DFT results

crystal; space group; system; method; remark; result; lab value
wurtz-stannite Cu2CdSiS4; -; -; Boltzmann equation in r2SCAN+rVV10; -; "off-diagonal share of the lattice thermal conductivity at 300 K from r2SCAN Boltzmann transport 3.44 %; maximum-to-minimum directional phonon thermal conductivity ratio at 300 K from vdW-corrected r²SCAN 1.31; minimum over directions of the lattice thermal conductivity (LTC) at 300 K using r²SCAN with a dispersion correction 3.24 W m-1 K-1; mean phonon Γ/ω (r2SCAN+vdW, 300 K) 2.7 %; average lattice thermal conductivity at 300 K from the Boltzmann transport equation with r2SCAN 3.90 W m-1 K-1"; -
Ir5Pt4; I4/mmm; (110) surface; r2SCAN; -; surface energy per unit area 2.22 J/m^2; -
orthorhombic La7Sn3N2; Cmmm; -; PBEsol; -; V/N 26.3 A^3/atom; -
LaPt3Si; P4mm; -; isotropic Eliashberg theory in PBEsol; -; superconducting transition temperature from isotropic Eliashberg theory 1.1 K; superconducting temperature 0.6 K
CTGS (Ca3Ga3TaSi2O14); -; -; r2SCANh; -; V/N 12.2 A^3/atom; volume 12.34 Å³/atom (293 K, diffraction)
orthorhombic FeB4; -; -; r2SCAN, for the best-conducting or the mean polarisation; above a zero of ε1 at 0.95 eV that is too damped to count; energy ħω_pl of the lowest plasma resonance (highest-conductivity or mean polarisation) 9.17 eV; -
monoclinic CsAsTe2; P21/c; -; Boltzmann equation in r2SCAN+rVV10; -; mean relative phonon linewidth at 300 K (BTE, r2SCAN) 10.66 %; -
Cd3Te2Se; Cc; -; r2SCAN+rVV10; -; "mass density 5.73 g/cm^3; energy relative to the most stable decomposition products 7 meV per atom; E_coh 2.53 eV/atom"; -
monoclinic ZrMo2O8; C2/m; -; r2SCAN+rVV10; -; theoretical energy gap 3.29 eV; -
Sr2NiSi; R3m; -; r2SCAN; -; V/N 30.5 A^3/atom; -
orthorhombic ScHf3N4; Cmmm; -; r2SCAN; -; "mass density 11.48 g/cm^3; E_coh 7.29 eV/atom; density of states at the Fermi level 0.27 per eV per atom"; -
MgSnP2; I-42d; -; Boltzmann equation in r2SCAN+rVV10; -; "off-diagonal share of the lattice thermal conductivity at 300 K from r2SCAN Boltzmann transport 0.71 %; ratio of largest to smallest principal lattice thermal conductivity at 300 K from the phonon Boltzmann equation at the r²SCAN level 1.14; smallest principal value of the lattice thermal conductivity tensor at 300 K from the Boltzmann transport equation with r²SCAN 17.92 W m-1 K-1; mean relative phonon linewidth at 300 K (BTE, r2SCAN) 0.75 %; average lattice thermal conductivity at 300 K from the Boltzmann transport equation with r2SCAN 18.73 W m-1 K-1"; -